r2SCAN+D3(BJ) gives PtPdSe4 in C2/m a density of 7.676 g/cc, an average nearest-neighbor distance of 2.505 Å, a unit cell dimension a of 11.56 Å, a b-axis lattice constant of 3.685 Å, a cell parameter along the c axis of 6.382 Å and a conventional unit-cell parameter β of 100.7 deg.

SG4 predicts that HfTiTe<sub>4</sub> in No. 10 has an average DOS within approximately ±0.4 eV of the Fermi level of 0.458 states/eV per atom.

r2SCAN meta-GGA gives SrIrIn<sub>2</sub> in No. 63 an average DOS within approximately ±0.4 eV of the Fermi level of 0.474 states/eV per atom.

r2SCAN meta-GGA gives a (100)-oriented surface of Fe<sub>3</sub>Al in No. 139 (film thickness 4.0 Å) (remark: doubtful: it includes the strain energy of another functional's geometry) a surface energy of 2.19 J m⁻².

HSE06 hybrid DFT gives ScGaAl2N4 in Pm a theoretical E<sub>g</sub> of 4.43 eV.

Measurements on ZnCN2 (I-42d) find a volume of 13.16 Å³/atom (293 K, diffraction). GGA-PBEsol predicts that ZnCN2 in I-42d has an atomic volume of 13.0 Å³ per atom.

r2SCAN+rVV10 predicts that a (110)-oriented surface of MnFe<sub>2</sub>PdNi<sub>2</sub> in No. 123 (film thickness 7.4 Å) has a surface energy of 2.32 J m⁻².

GGA-PBEsol gives Mo<sub>5</sub>Pt<sub>4</sub> in No. 139 an atomic volume of 15.0 Å³ per atom.

DFT-LDA predicts that the Xe<sub>i</sub><sup>0</sup> defect in LiZnCl<sub>3</sub> in No. 12 (30-atom supercell, referenced to the pure elements) (remark: doubtful: it includes the strain energy of another functional's geometry) has a formation energy of 1.35 eV.

PBEsol+D3(BJ) predicts that a (010)-oriented surface of CsGaCl<sub>3</sub> in No. 2 (film thickness 19.9 Å) (remark: doubtful: it includes the strain energy of another functional's geometry) has a surface energy of 0.19 J m⁻².

HSE06 hybrid DFT predicts that the Pb<sub>Sc</sub> defect in BaSc<sub>2</sub>O<sub>4</sub> in No. 141 (site fraction 1/8) has a theoretical widest DOS gap near the Fermi level E<sub>F</sub> of 3.013 eV and a theoretical energy gap between occupied and unoccupied states of 0.000 eV.

r2SCAN meta-GGA gives In<sub>3</sub>Ga<sub>3</sub>As<sub>4</sub>Sb<sub>2</sub> in No. 6 a unit cell dimension a of 7.403 Å, a b-axis lattice constant of 4.267 Å and a cell parameter along the c axis of 10.51 Å.

r2SCAN meta-GGA gives the Zn<sub>In</sub> defect in InAl<sub>7</sub>As<sub>8</sub> in No. 25 (site fraction 1/4) a substitution energy of 0.75 eV.

r2SCAN meta-GGA predicts that the Bi<sub>Hf</sub> defect (site 2 of 2) in BaHf<sub>3</sub>N<sub>4</sub> in No. 194 (site fraction 1/18) (remark: doubtful) has a substitution energy of 6.48 eV.

GGA-PBEsol gives a (100)-oriented surface of ScNbPt<sub>2</sub>Sn<sub>2</sub> in No. 31 (film thickness 6.6 Å) a surface energy of 1.85 J m⁻².

r2SCAN meta-GGA gives Li<sub>4</sub>TaNbV<sub>2</sub>S<sub>8</sub> in No. 44 (remark: doubtful: the gap is so narrow that the bands may be inverted) a harmonic average of the effective mass of holes over crystal directions of 0.802 m_0.

PBEsol+D3 gives Ag6P2Te7S in Pm (remark: doubtful: it includes the strain energy of another functional's geometry) an energy relative to the composition-weighted average of Ag<sub>3</sub>PS<sub>4</sub> and Ag<sub>3</sub>PTe<sub>4</sub> in their Pmn21 forms of 7.590 meV atom⁻¹.

PBEsol+DMFT gives C substituting for N in K2NiPbN6O12 in Fm-3 (1 in 12) a long-time d-shell moment in the paramagnet (maximum over sites) of 1.702 Bohr magnetons and a largest instantaneous d-electron local moment of 1.805 Bohr magnetons.

GGA-PBEsol gives a (11-20)-oriented surface of La<sub>2</sub>RhPtP<sub>2</sub> in No. 187 (film thickness 4.1 Å) a work function of 3.84 eV.

WC gives a (001)-oriented surface of ScPd<sub>4</sub>Au<sub>5</sub> in No. 2 (film thickness 18.2 Å) a work function of 4.94 eV.

HSE06+D3(BJ) gives the Sb<sub>V</sub> defect in 1T-VS<sub>2</sub> (site fraction 1/9) (remark: doubtful: it includes the strain energy of another functional's geometry) a substitution energy of 2.50 eV.

r2SCAN-L predicts that a neutral H interstitial in Au5In3 in Cmcm (32-atom cell) has an average DOS within approximately ±0.4 eV of the Fermi level of 0.319 states/eV per atom.

HSE06 hybrid DFT gives CuIn<sub>2</sub>PSe<sub>2</sub> in No. 119 a theoretical E<sub>g</sub> of 0.80 eV.

GAM predicts that the Zr<sub>Ti</sub> defect in Ba<sub>2</sub>TiFeO<sub>6</sub> in No. 225 (site fraction 1/4) (remark: doubtful: it includes the strain energy of another functional's geometry) has a substitution energy of -1.05 eV.

r2SCAN meta-GGA gives Co2CuSrF8 in Cmmm an atomic volume of 13.4 Å³ per atom.

HSE06 hybrid DFT predicts that the Na<sub>i</sub><sup>0</sup> defect in CsRbNa<sub>2</sub>Se<sub>2</sub> in No. 99 (supercell size: 24 atoms) has a theoretical widest DOS gap near the Fermi level E<sub>F</sub> of 2.626 eV and a theoretical energy gap between occupied and unoccupied states of 0.000 eV.

rev-vdW-DF2 gives the W<sub>Nb</sub> defect in Ta<sub>6</sub>Nb<sub>2</sub>CN<sub>3</sub> in No. 10 (site fraction 1/4) an average DOS within approximately ±0.4 eV of the Fermi level of 0.410 states/eV per atom.

HSE06 hybrid DFT gives a (010)-oriented surface of La<sub>2</sub>PdIn<sub>2</sub> in No. 12 (film thickness 8.0 Å) a work function of 2.95 eV.

HISS predicts that a (110)-oriented surface of Mg<sub>3</sub>Pd<sub>2</sub>In in No. 123 (film thickness 6.6 Å) (remark: doubtful: it includes the strain energy of another functional's geometry) has a surface energy of 0.96 J m⁻².

GGA-PBEsol gives the (10-11) surface of Mn3Ge2 in R-3m (4.2 Å film) (remark: doubtful: the cells may be in different spin or electronic states, so their differences needn't come from the stated change) an average DOS within approximately ±0.2 eV of the Fermi level of 0.808 states/eV per atom, a spin polarization near E<sub>F</sub> of 9.49 % and a max. atomic spin moment m<sub>s</sub> of 2.314 Bohr magnetons.

DFT-LDA gives the Ge<sub>Al</sub> defect (site 2 of 5) in CoAl<sub>7</sub> in No. 10 (3.57% Ge-doped) an average DOS within approximately ±0.4 eV of the Fermi level of 0.455 states/eV per atom.

HISS predicts that a (100)-oriented surface of CdZn<sub>2</sub>STe<sub>2</sub> in No. 119 (film thickness 4.2 Å) has a theoretical E<sub>g</sub> (direct) of 2.776 eV.